Calculated properties

With DFT (r2SCAN), we obtain for Ta$_{3}$AlC$_{2}$ MAX phase an area-weighted mean surface energy from the Wulff construction of 2.482 J m-2, a percentage of total facet area from the dominant form in the equilibrium morphology of 43 %, a Wulff shape flatness of 1, an elongation of the equilibrium crystal habit of 1.2, a sphericity (Wulff construction) of 0.92 and a formation energy of a 5 nm nanoparticle of -0.387 eV atom⁻¹.

With DFT (r2SCAN), we obtain for the FeNi$_{9}$Ga$_{2}$(112) surface in P4/mmm a surface energy per unit area of 2.1 J m-2.

With DFT (LDA), we obtain for the SrPd$_{5}$(11-21) surface in P6/mmm a surface energy per unit area of 1.6 J m-2.

Calculations on Tb$_{3}$Mn$_{2}$C$_{6}$ in P6$_{3}$/m with DFT (r2SCAN) yield a shear modulus G of 66 GPa and a Young's modulus E of 171 GPa.

With DFT (r2SCAN), we obtain for the sulvanite Cu$_{3}$VS$_{4}$(100) surface a surface energy per unit area of 0.6 J m-2.

With DFT (r2SCAN), we obtain for the Nb$_{4}$CoSi(211) surface in P4/mcc (remark: on (211), next to Co and Nb) a DFT-r2SCAN energy of side-by-side N$_{2}$ dissociation products of -4.05 eV.

Calculations on the arsenopyrite-type cobalt diantimonide(100) surface (sites: 1) with RPA, on RPBE's structures yield a RPA adsorption energy of H of -0.07 eV, a RPA adsorption energy of S of -0.37 eV and a RPA adsorption energy of H relative to that of S of 0.31 eV.

Calculations on Li$_{4}$Ni$_{3}$Sn$_{3}$Nb$_{2}$O$_{16}$ in Cm with r2SCAN+U (remark: the crystal is unstable) yield an energy required to liberate one O$_{2}$ molecule of 4.18 eV per molecule.

Calculations on the RhNb$_{8}$Mo$_{3}$O$_{32}$(100) surface in P1 with DFT (r2SCAN) (remark: may be polar) yield a surface energy per unit area of 0.9 J m-2.

With DFT (r2SCAN), we obtain for the MgCu$_{2}$Ge$_{2}$(116) surface in I4/mmm a surface energy per unit area of 0.8 J m-2.

Calculations on zirconium pyrophosphate (ZrP$_{2}$O$_{7}$) in Pnnm with hybrid DFT (HSE06) yield a calculated smallest valence-to-conduction band separation at the same k-point of 6.11 eV, a calculated band gap with SOC of 6.11 eV, a volumetric mass density of 2.82 g/cm^3 and a formation energy with respect to competing phases of 14 meV/atom. When ZrP2O7 (cubic, Pa-3) is measured, the density is 3.135 g/cm³.

Calculations on Ga8As7N in F-43m with DFT (r2SCAN) yield a volumetric mass density of 5.39 g/cm^3, a formation energy with respect to competing phases of 135 meV/atom, an atomisation energy per atom of 3.32 eV atom⁻¹ and a D(E$_{F}$) of 0.06 per eV per atom.

Calculations on Cs$_{2}$CdS$_{2}$ in Ibam with hybrid DFT (HSE06) yield a calculated smallest valence-to-conduction band separation at the same k-point of 3.44 eV.

Calculations on Zr$_{2}$FeSi$_{2}$ in C2/m with DFT (r2SCAN) yield a shear modulus G of 96 GPa and a Young's modulus E of 236 GPa.

Calculations on Li$_{3}$Ga(BO$_{3}$)$_{2}$ in P-1 with DFT (r2SCAN) yield a volume per atom of 10 Å³ per atom. In experiments on Li3Ga(BO3)2 (P-1), the volume is 9.46 Å³/atom (diffraction).

Calculations on the Lu$_{2}$Ni$_{2}$Al(013) surface in Immm (ISPIN = 1) with DFT (r2SCAN) yield a surface energy per unit area of 1.6 J m-2.